compound  space group  case  measured  theory  result
AgCu  P4/mmm  -  -  DFT-PBEsol  elastic constant C13 129.2 GPa; elastic constant C33 156.0 GPa; elastic constant C44 77.32 GPa; Poisson's ratio (Hill average) 0.355; longitudinal speed of sound in a polycrystal 4.487 km/s; transverse speed of sound in a polycrystal 2.129 km/s
IrCu  P-6m2  -  -  DFT-PBEsol  elastic constant C13 159.0 GPa; elastic constant C33 398.8 GPa; elastic constant C44 62.85 GPa; Poisson's ratio (Hill average) 0.336; longitudinal speed of sound in a polycrystal 4.944 km/s; transverse speed of sound in a polycrystal 2.455 km/s
Ca3SnCl8  P3m1  -  -  DFT (LDA)  elastic constant C13 16.15 GPa; elastic constant C33 24.78 GPa; elastic constant C44 9.14 GPa; Poisson's ratio (Hill average) 0.299
CoGa2  P4/mmm  -  -  DFT-PBEsol  elastic constant C13 96.57 GPa; elastic constant C33 263.4 GPa; elastic constant C44 45.82 GPa; Poisson's ratio (Hill average) 0.299; longitudinal speed of sound in a polycrystal 5.150 km/s; transverse speed of sound in a polycrystal 2.757 km/s
CaHfS3  P3m1  -  -  DFT-PBEsol  elastic constant C13 55.65 GPa; elastic constant C33 73.62 GPa; elastic constant C44 40.78 GPa
Ag3IBr2  P-3m1  -  -  DFT-r2SCAN  elastic constant C13 36.65 GPa; elastic constant C33 52.57 GPa; elastic constant C44 12.52 GPa
GeSi4C5  R3m  -  -  GFN1-xTB (tight binding)  elastic constant C13 82.03 GPa; elastic constant C33 432.0 GPa; elastic constant C44 110.0 GPa
Zr2CN  P4/mmm  -  -  DFT-r2SCAN  elastic constant C13 112.3 GPa; elastic constant C33 523.4 GPa; elastic constant C44 175.7 GPa; Poisson's ratio (Hill average) 0.201; longitudinal speed of sound in a polycrystal 8.490 km/s; transverse speed of sound in a polycrystal 5.195 km/s
Ga7PAs6  R3  -  -  DFT-PBEsol  elastic constant C13 33.71 GPa; elastic constant C33 147.2 GPa; elastic constant C44 39.65 GPa; Poisson's ratio (Hill average) 0.242; Vickers hardness (empirical estimate) 6.732 GPa; longitudinal speed of sound in a polycrystal 5.038 km/s
Ca4SbBiO  I4mm  -  -  DFT-r2SCAN  elastic constant C13 26.25 GPa; elastic constant C33 65.15 GPa; elastic constant C44 30.26 GPa
ZnSiN2  R3m  -  -  DFT-PBE  elastic constant C13 80.69 GPa; elastic constant C33 341.0 GPa; elastic constant C44 75.40 GPa
HfTiN2  P4/mmm  on the lattice of HfZrN2  -  DFT-PBE  elastic constant C13 82.78 GPa; elastic constant C33 348.2 GPa; elastic constant C44 125.2 GPa; Poisson's ratio (Hill average) 0.198; longitudinal speed of sound in a polycrystal 6.196 km/s; transverse speed of sound in a polycrystal 3.804 km/s
Lu2AsBi  R-3m  -  -  PBE+D3  elastic constant C13 50.36 GPa; elastic constant C33 111.2 GPa; elastic constant C44 60.94 GPa; Poisson's ratio (Hill average) 0.239; longitudinal speed of sound in a polycrystal 3.524 km/s; transverse speed of sound in a polycrystal 2.064 km/s
NbS2  P-3m1  -  -  vdW-DF-cx  elastic constant C13 14.54 GPa; elastic constant C33 59.71 GPa; elastic constant C44 25.33 GPa
ScZnInO4  R3m  -  -  DFT-PBEsol  elastic constant C13 95.64 GPa; elastic constant C33 227.1 GPa; elastic constant C44 51.48 GPa; Poisson's ratio (Hill average) 0.347; longitudinal speed of sound in a polycrystal 6.457 km/s; transverse speed of sound in a polycrystal 3.127 km/s
TiCu2Al  P4/mmm  -  -  DFT-r2SCAN  elastic constant C13 130.8 GPa; elastic constant C33 149.9 GPa; elastic constant C44 94.97 GPa; Poisson's ratio (Hill average) 0.328; longitudinal speed of sound in a polycrystal 5.881 km/s; transverse speed of sound in a polycrystal 2.973 km/s
LaTeCl  P63mc  -  -  PBE+D3(BJ)  elastic constant C13 34.63 GPa; elastic constant C33 65.95 GPa; elastic constant C44 21.24 GPa; Poisson's ratio (Hill average) 0.327
alpha-Ti  P63/mmc  -  C13 = 69 GPa (hcp), C33 = 180.7 GPa (single crystal), C44 = 46.7 GPa (single crystal, 300 K)  DFT-PBEsol  elastic constant C13 81.99 GPa; elastic constant C33 199.1 GPa; elastic constant C44 41.67 GPa
In4TeSeS2  P3m1  -  -  r²SCAN+D3(BJ)  elastic constant C13 11.95 GPa; elastic constant C33 30.79 GPa; elastic constant C44 9.71 GPa; Poisson's ratio (Hill average) 0.260
TiSi2C3  I-4m2  -  -  DFT (LDA)  elastic constant C13 147.1 GPa; elastic constant C33 338.2 GPa; elastic constant C44 67.52 GPa
Al2AsSb  P3m1  -  -  DFT-PBE  elastic constant C13 25.58 GPa; elastic constant C33 121.6 GPa; elastic constant C44 27.18 GPa
In4Se3S  P3m1  -  -  PBE+D3(BJ)  elastic constant C13 13.71 GPa; elastic constant C33 36.96 GPa; elastic constant C44 11.17 GPa
VTaC2  P4/mmm  -  -  PW91  elastic constant C13 120.4 GPa; elastic constant C33 698.8 GPa; elastic constant C44 183.1 GPa
SrAlSnH  P3m1  -  -  DFT-PBEsol  elastic constant C13 20.42 GPa; elastic constant C33 50.68 GPa; elastic constant C44 33.43 GPa; Poisson's ratio (Hill average) 0.197; longitudinal speed of sound in a polycrystal 4.445 km/s; transverse speed of sound in a polycrystal 2.730 km/s
Rb2LiBiCl6  P4/mmm  -  -  DFT-PBE  elastic constant C13 8.37 GPa; elastic constant C33 21.91 GPa; elastic constant C44 5.13 GPa
Cs4CdAsP  R3m  -  -  DFT-PBEsol  elastic constant C13 6.41 GPa; elastic constant C33 30.42 GPa; elastic constant C44 4.01 GPa; Poisson's ratio (Hill average) 0.308; longitudinal speed of sound in a polycrystal 2.299 km/s; transverse speed of sound in a polycrystal 1.212 km/s
InGaS2  P-3m1  -  -  PBE+D3(BJ)  elastic constant C13 11.26 GPa; elastic constant C33 38.39 GPa; elastic constant C44 9.77 GPa
CaMg2Sb2  P-3m1  constrained to the CaMg2Bi2 lattice  unstrained CaMg2Sb2 (P-3m1): longitudinal speed of sound = 4.33 km/s (polycrystal), transverse speed of sound = 2.716 km/s (polycrystal)  DFT-PBEsol  elastic constant C13 15.94 GPa; elastic constant C33 58.55 GPa; elastic constant C44 24.53 GPa; Poisson's ratio (Hill average) 0.209; longitudinal speed of sound in a polycrystal 4.199 km/s; transverse speed of sound in a polycrystal 2.546 km/s
Pb4MgSnTe6  P-3m1  -  -  DFT-PBE  elastic constant C13 29.91 GPa; elastic constant C33 60.95 GPa; elastic constant C44 31.67 GPa
Cd5S2Se2Te  I-4m2  -  -  PBEsol+D3  elastic constant C13 60.06 GPa; elastic constant C33 69.15 GPa; elastic constant C44 19.32 GPa
BiGaO3  P63/mmc  -  -  DFT-PBE  elastic constant C13 132.5 GPa; elastic constant C33 196.8 GPa; elastic constant C44 85.27 GPa; Poisson's ratio (Hill average) 0.358; longitudinal speed of sound in a polycrystal 5.072 km/s; transverse speed of sound in a polycrystal 2.387 km/s
wurtzite CdTe  P63mc  -  CdTe (F-43m): Poisson's ratio = 0.4; CdTe (zincblende, F-43m): longitudinal speed of sound = 3.35 km/s, transverse speed of sound = 1.7 km/s (300 K)  DFT-PBEsol  elastic constant C13 31.41 GPa; elastic constant C33 72.50 GPa; elastic constant C44 11.09 GPa; Poisson's ratio (Hill average) 0.368; longitudinal speed of sound in a polycrystal 3.240 km/s; transverse speed of sound in a polycrystal 1.479 km/s